At the DFT (LDA) level, MgZn (P-6m2) (+0.75% biaxial strain in the (0001) plane) (remark: without LO-TO splitting) shows a highest zone-center phonon of 267 cm⁻¹.
When PtS2 (P-3m1) is measured, the highest zone-centre phonon is 343 cm⁻¹ (film, Raman). According to rev-vdW-DF2, 1T-platinum disulfide (ε_biax = -3.6% in the (0001) plane) (remark: without LO-TO splitting) has a highest zone-center phonon of 340 cm⁻¹.
At the DFT-PBE level, gamma-molybdenum monocarbide (P-6m2) (uniaxially strained by -1% along [0001]) (remark: without LO-TO splitting) shows a highest zone-center phonon of 599 cm⁻¹.
Measurements on Sc2O3 (Ia-3) at ambient pressure find a highest zone-centre phonon of 669 cm⁻¹ (powder, Raman). According to DFT-PBEsol, scandium oxide (R-3c) (P = 4 GPa) (remark: without LO-TO splitting) has a highest zone-center phonon of 655 cm⁻¹.
Measurements on Ge0.25Si0.75 (diamond-type random alloy, Fd-3m) find a highest zone-centre phonon of 502 cm⁻¹ (film, 300 K, Raman scattering). According to DFT-PBEsol, ordered Ge0.25Si0.75 (R3m) (remark: without LO-TO splitting) has a highest zone-center phonon of 489 cm⁻¹.
At the DFT (LDA) level, HfSSe (P3m1) ([1-100]–[11-20] shear strain: +3%) (remark: without LO-TO splitting) shows a highest zone-center phonon of 312 cm⁻¹.
According to SevenNet-0 (machine-learned potential), Fe2PtNi (Pmmm) (remark: without LO-TO splitting) has a highest zone-center phonon of 256 cm⁻¹.
At the PET-OMat-S (machine-learned potential) level, Ba2Zr2Hf3O12 (R-3) (remark: without LO-TO splitting) shows a highest zone-center phonon of 700 cm⁻¹.
At the MACE-MPA-0 (machine-learned potential) level, SrYPd4C4 (F222) (remark: without LO-TO splitting) shows a highest zone-center phonon of 466 cm⁻¹.
According to PET-OMat-S (machine-learned potential), TaRuO4 (Cmmm) (remark: without LO-TO splitting) has a highest zone-center phonon of 704 cm⁻¹.
At the DFT-PBE level, tantalum pentoxide (Cmmm) (uniaxially strained by +1.5% along [100]) (remark: without LO-TO splitting) shows a highest zone-center phonon of 829 cm⁻¹.
At the PET-OMat-S (machine-learned potential) level, ZnTiCO (R3m) (ε_biax = +1% in the (10-10) plane) (remark: without LO-TO splitting) shows a highest zone-center phonon of 740 cm⁻¹.
According to PET-OMat-S+D3(BJ) (machine-learned potential), Na3HI2 (P4/mmm) (remark: without LO-TO splitting) has a highest zone-center phonon of 895 cm⁻¹.
According to PET-OMAD-S (machine-learned potential), TaWMoAs3 (P-6m2) (remark: without LO-TO splitting) has a highest zone-center phonon of 295 cm⁻¹.
At the DFT-PBEsol level, dolomite-type BaB2TiO6 (uniaxially strained by +2% along [0001]) (remark: without LO-TO splitting) shows a highest zone-center phonon of 1215 cm⁻¹.
According to DFT-PBEsol, LiBaAs (P-6m2) (remark: without LO-TO splitting) has a highest zone-center phonon of 358 cm⁻¹.
As measured, unstrained ZnO (P63mc) has a highest zone-centre phonon of 551.7 cm⁻¹ (single crystal, 10 K, inelastic neutron scattering). At the DFT-PBE level, wurtzite zinc oxide (P6_3mc) (-2.4% biaxial strain in (0001), no Poisson relaxation) (remark: without LO-TO splitting) shows a highest zone-center phonon of 572 cm⁻¹.
According to PET-OMat-S (machine-learned potential), ZnSiN2 (P3m1) (+0.75% biaxial strain in the (0001) plane) (remark: without LO-TO splitting) has a highest zone-center phonon of 973 cm⁻¹.
At the PBE+D3(BJ) level, KBiO3 (R-3c) (remark: without LO-TO splitting) shows a highest zone-center phonon of 587 cm⁻¹.
At the PET-OMat-S+D3(BJ) (machine-learned potential) level, In3GaSe3S (P3m1) (P = 4 GPa) (remark: without LO-TO splitting) shows a highest zone-center phonon of 295 cm⁻¹.
According to PBE+D3(BJ), WMoSe2Te2 (P-6m2) (ε_biax = -1.5% in the (0001) plane) (remark: without LO-TO splitting) has a highest zone-center phonon of 341 cm⁻¹.
According to DFT-PBE, ordered Sn0.125Si0.875C (Pm) ([010]–[001] shear strain: +4.5%) (remark: without LO-TO splitting) has a highest zone-center phonon of 896 cm⁻¹.
According to rigid-ion Morse (force field), ordered Mg0.5Zn0.5O (P3m1) ([1-100]–[11-20] shear strain: +4.5%) (remark: without LO-TO splitting) has a highest zone-center phonon of 637 cm⁻¹.
According to DFT (LDA), a 2D sheet of NbSSe (remark: without LO-TO splitting) has a highest zone-center phonon of 376 cm⁻¹.
According to SevenNet-0 (machine-learned potential), SrRu2ZrO6 (Fm-3m) (remark: without LO-TO splitting) has a highest zone-center phonon of 710 cm⁻¹.
At the DFT-PBE level, palladium metaarsenate (P-31m) (remark: without LO-TO splitting) shows a highest zone-center phonon of 642 cm⁻¹.
According to SevenNet-l3i5 (machine-learned potential), CdCrSi (C2) (remark: without LO-TO splitting) has a highest zone-center phonon of 458 cm⁻¹.
At the DFT-PBEsol level, InLiO (P4/mmm) (ε_biax = +1.5% in the (110) plane) (remark: without LO-TO splitting) shows a highest zone-center phonon of 369 cm⁻¹.
At the PET-OMAD-S (machine-learned potential) level, V3Hf2Ta3C8 (Pm) (remark: without LO-TO splitting) shows a highest zone-center phonon of 750 cm⁻¹.
According to PET-OMat-S (machine-learned potential), Ag3Al5 (Amm2) (remark: without LO-TO splitting) has a highest zone-center phonon of 300 cm⁻¹.
Experiment gives unstrained BaTiO3 (Amm2) a highest zone-centre phonon of 532 cm⁻¹ (Raman scattering). At the DFT-PBEsol level, barium titanate (Amm2) (ε_biax = +1% in the (001) plane) (remark: without LO-TO splitting) shows a highest zone-center phonon of 505 cm⁻¹.
At the DFT-PBE level, Na2HgO2 (I4/mmm) (+2.4% biaxial strain in (001), no Poisson relaxation) (remark: without LO-TO splitting) shows a highest zone-center phonon of 595 cm⁻¹.